First-principles data

Task: estimate the r2SCAN meta-GGA result for intermetallic YMnGa (P4/nmm) (remark: doubtful: it includes the strain energy of another functional's geometry).
Answer: E_form -0.4 eV/atom

Task: estimate the MACE-MPA-0 (machine-learned potential) result for HfTa2C3 (hafnium tantalum carbide) (I4/mmm).
Answer: E_form -0.8 eV/atom

Task: estimate the DFT (PBEsol) result for iron chromite (Fd-3m).
Answer: cell parameter a 8.270 Å, density ρ 5.257 g/cc, average nearest-neighbor distance 1.957 Å, shortest O–neighbor distance in the first coordination shell 1.947 Å and maximum first-shell O–neighbour separation r_max 1.981 Å
Experimentally, FeCr2O4 (Fd-3m) has a = 8.37 Å (H1_1 (spinel type), diffraction) and a density of 5.085 g/cm³ (spinel, X-ray density).

Q: What does DFT-LDA give for ZrSnS4 (I-4) (remark: doubtful)?
A: The orientationally averaged effective hole mass (harmonic average) is 0.887 mₑ.

Q: What does DFT (PBEsol) give for fcc platinum?
A: The cell parameter a is 3.917 Å, the density ρ is 21.57 g/cc and the average nearest-neighbor distance is 2.769 Å.
As measured, it has a = 3.92 Å (fcc) and a density of 21.45 g/cm³ (pure).

Q: What does r2SCAN+D3(BJ) give for SI (Aea2) (with the lattice vectors of SBr)?
A: The average nearest-neighbor distance is 2.219 Å and the mean radius of the first coordination shell around the iodine site is 2.491 Å.

Q: What does HSE06@PBE give for HfSiC2 (P3m1) (+2% uniaxial strain along [0001])?
A: The calculated minimum direct band gap is 1.842 eV.

Task: estimate the MACE-MPA-0 (machine-learned potential) result for Ba3CaAs2O (P4/mmm).
Answer: lowest q = 0 optical phonon frequency ν_opt (minus sign if imaginary) -103.5 cm^-1

Task: estimate the r2SCAN meta-GGA result for CuBiBr4 (Cmmm).
Answer: calculated minimum direct band gap 1.074 eV

Q: What does PBE+D3(BJ) give for ZrTiN2Br2 (Pmm2) (remark: without LO-TO splitting)?
A: The maximum zone-center phonon frequency (no LO-TO splitting) is 675 cm^-1.

Task: estimate the PET-OMAD-S (machine-learned potential) result for Ta3B2Si (P-3m1).
Answer: average volume per atom 14 Å³/atom

Q: What does DFT (PBEsol) give for InBaH3 (indium barium hydride) (Pm-3m) (with the lattice vectors of LiBaH3)?
A: The mean density of states in a window of roughly ±0.2 eV centred on EF is 0.419 states/eV per atom.

Q: What does vdW-DF-cx give for TaNbCN (P-6)?
A: The mean density of states in a window of roughly ±0.4 eV centred on EF is 0.411 states/eV per atom.

Q: What does DFT (PBEsol) give for ordered AlP0.75As0.25 (I-42m)?
A: The E_form is -0.5 eV/atom.

Task: estimate the DFT (PBEsol) result for intermetallic FeCoMnNi (Pmmm).
Answer: average volume per atom 10 Å³/atom

Task: estimate the vdW-DF result for silver bismuth tetraiodide (Imma) (sheared by +3% between the [100] and [001] axes) (remark: doubtful).
Answer: orientationally averaged effective hole mass (harmonic average) 1.327 mₑ

Task: estimate the LDA+U result for SrLaCuO4 (strontium lanthanum copper oxide) (Cmmm) (-2.4% biaxial strain parallel to (001), zero out-of-plane strain).
Answer: mean density of states in a window of roughly ±0.4 eV centred on EF 0.253 states/eV per atom

Task: estimate the PET-OMat-S (machine-learned potential) result for ordered Mg0.25Hg0.75S0.75Se0.25 (R3m).
Answer: lowest q = 0 optical phonon frequency ν_opt (minus sign if imaginary) 20.97 cm^-1

Q: What does r2SCAN meta-GGA give for intermetallic TiMo5 (P4/mmm) (+2% uniaxial strain parallel to [100]) (remark: doubtful: the k-mesh, or the interpolation on it, may be too coarse)?
A: The mean density of states in a window of roughly ±0.2 eV centred on EF is 0.494 states/eV per atom.

Task: estimate the DFT (PBE) result for Ge2SiN4 (Cc) (+2.4% biaxial strain in the (001) plane).
Answer: calculated band gap Eg 2.2 eV

Q: What does rev-vdW-DF2 give for 2H-NbS2 (P63/mmc) (at 6 GPa) (remark: without LO-TO splitting)?
A: The maximum zone-center phonon frequency (no LO-TO splitting) is 412 cm^-1.
As measured, NbS2 (3-layer polytype, R3m) at ambient pressure has a highest zone-centre phonon of 450 cm⁻¹ (Raman spectroscopy).

Q: What does HSE06 hybrid DFT give for Ba2ScTaO6 (barium scandium tantalum oxide) (P4/mmm)?
A: The calculated minimum direct band gap is 2.631 eV.
In the lab, Ba2ScTaO6 (Fm-3m) shows a band gap of 4.66 eV (powder, diffuse reflectance).

Q: What does PET-OMat-S (machine-learned potential) give for intermetallic CoNi2Ag3 (Cm) (remark: without LO-TO splitting)?
A: The maximum zone-center phonon frequency (no LO-TO splitting) is 216 cm^-1.

Q: What does r2SCAN meta-GGA give for K3NbO8 (potassium niobium oxide) (I-42m)?
A: The calculated band gap Eg is 3.3 eV.